Simulation summary

F2GeH2 (C2/m, #12) | r²SCANh+SOC | computed lowest direct bandgap 4.756 eV
Ga3SbSe6 (P2_1/m, #11) | GW (G₀W₀@HSE06) | computed lowest direct bandgap 1.829 eV
CaO6Pb2Zr (P4mm, #99), lattice fixed to that of CaTiPb2O6 | HSE | computed lowest direct bandgap 3.340 eV
MoS4Sn, 2D form, isotropic in-plane strain of +1.6% | HSE12s | computed lowest direct bandgap 0.275 eV
Bi2Ge2O7 (Fd-3m), +2.4% uniaxial strain along [001] | HSE | computed lowest direct bandgap 4.295 eV | hole effective mass (harmonic mean over directions) 2.385 m_0 | strain energy per atom 4.931 meV/atom | uniaxial stress (tension positive) 5.779 GPa
GeNa2SSe2 (Cmc2_1, #36), lattice fixed to that of Ag2GeSSe2 | HSE | computed lowest direct bandgap 3.072 eV | median optical transition energy E_med 7.207 eV
tetragonal LaVO4 (I41/amd), +0.75% biaxial strain in the (001) plane | r²SCAN | computed lowest direct bandgap 3.443 eV
urea (CH4N2O) | DFT-LDA | computed lowest direct bandgap 4.904 eV [experiment: optical gap = 6.18 eV (optical data)]